Simulation summary

Task: estimate the DFT (PBEsol) result for AlB2-type ZrB$_{2}$.
Answer: a-axis lattice constant 3.155 Å, cell length c 3.510 Å, density ρ 6.191 g cm⁻³, mean nearest-neighbour distance 2.058 Å and mean interatomic distance between zirconium and its 12 nearest neighbouring atoms 2.530 Å
Experimentally, it has a = 3.167, c = 3.531 Å (AlB2-type hexagonal (C32), ceramic, X-ray diffraction) and a density of 6.2 g/cm³.

Q: What does EAM (force field) give for Al$_{5}$CuTaW [No. 123]?
A: The mean atomic volume is 16.1 Å³ per atom.

Task: estimate the DFT (PBEsol) result for rutile-type RuO$_{2}$ (+3% (001) biaxial strain, out-of-plane dimension fixed).
Answer: average DOS within approximately ±0.2 eV of the Fermi level 0.657 states/eV per atom, directionally averaged bare plasma frequency 3.483 eV, free-carrier plasma energy in the ab plane 3.463 eV, free-carrier plasma energy in the c direction 3.523 eV, orientationally averaged ρλ figure of merit 11.80 10⁻¹⁶ Ω m² and basal-plane ρλ 12.22 10⁻¹⁶ Ω m²
In experiments on unstrained RuO2 (P42/mnm), the plasma energy is 5.22 eV (Drude term of Drude-Lorentz fit, bulk) and the plasma energy is 3.16 eV (in the basal plane, reflectivity).

Q: What does PET-OMAD-S (machine-learned potential) give for NaN$_{3}$ [No. 166]?
A: The lowest Γ-point phonon frequency excluding acoustic modes (imaginary reported as negative) is 118.0 1/cm.

Q: What does DFT (r2SCAN) give for KO$_{3}$Br [No. 160] (biaxially strained by +1.2% in the (0001) plane)?
A: The a-axis lattice constant is 6.027 Å, the density ρ is 3.272 g cm⁻³, the mean nearest-neighbour distance is 1.919 Å, the shortest K nearest-neighbour distance is 2.899 Å, the maximum first-shell bond length around potassium is 3.072 Å and the lattice strain perpendicular to the (0001) planes is -1.383 %.
Experiment gives unstrained KO3Br (R3m) a = 6.01, c = 8.162 Å (295 K, powder X-ray diffraction) and a density of 3.24 g/cm³.

Task: estimate the rev-vdW-DF2 result for ordered Si$_{0.5}$Ge$_{0.25}$Sn$_{0.25}$ [No. 25].
Answer: mean atomic volume 24.8 Å³ per atom

Task: estimate the DFT (r2SCAN) result for Mo$_{2}$N [No. 136] (using the Ti$_{2}$N cell parameters).
Answer: average DOS within approximately ±0.2 eV of the Fermi level 0.626 states/eV per atom, directionally averaged bare plasma frequency 4.332 eV, free-carrier plasma energy in the ab plane 3.855 eV, free-carrier plasma energy in the c direction 5.157 eV, orientationally averaged ρλ figure of merit 10.78 10⁻¹⁶ Ω m² and basal-plane ρλ 14.59 10⁻¹⁶ Ω m²

Task: estimate the HSE06@PBE result for matlockite-type BaFCl (1.5 GPa).
Answer: calculated E$_{g}$ 6.77 eV

Q: What does vdW-DF-cx give for hcp Hf [P63/mmc]?
A: The average DOS within approximately ±0.2 eV of the Fermi level is 0.785 states/eV per atom, the directionally averaged bare plasma frequency is 4.242 eV, the free-carrier plasma energy in the ab plane is 4.154 eV, the free-carrier plasma energy in the c direction is 4.413 eV, the orientationally averaged ρλ figure of merit is 13.71 10⁻¹⁶ Ω m² and the basal-plane ρλ is 15.25 10⁻¹⁶ Ω m².

Q: What does DFT (PBEsol) give for wurtzite ZnSe?
A: The CBM effective mass is 0.10 mₑ.
In the lab, ZnSe (F-43m) shows an electron mass of 0.13 m_e.

Task: estimate the MS2 result for fluorite-type SnO$_{2}$ (remark: doubtful: it includes the strain energy of another functional's geometry).
Answer: relative energy (rutile phase = 0) 249.2 meV per atom

Task: estimate the DFT (PBEsol) result for VZr2CN2 [I4mm] (on the lattice of HfZr2CN2).
Answer: average DOS within approximately ±0.2 eV of the Fermi level 0.640 states/eV per atom, spin polarisation of the electronic states near the Fermi level 46.91 % and highest spin moment of any atom 1.114 Bohr magnetons

Q: What does DFT (r2SCAN) give for CdLuGe [No. 186]?
A: The average DOS within approximately ±0.2 eV of the Fermi level is 0.318 states/eV per atom.

Task: estimate the DFT (PBEsol) result for hcp Zr.
Answer: bulk elastic modulus 99 GPa
As measured, Zr (P63/mmc) has a bulk modulus of 93.55 GPa (alpha (hcp), hydrostatic synchrotron XRD in diamond anvil cell).

Q: What does DFT (r2SCAN) give for InCuAu$_{2}$ [No. 187]?
A: The ρλ along the c-axis is 12.36 10⁻¹⁶ Ω m².

Task: estimate the HSE06@PBE result for rocksalt MgS [No. 225].
Answer: calculated minimum direct band gap 4.960 eV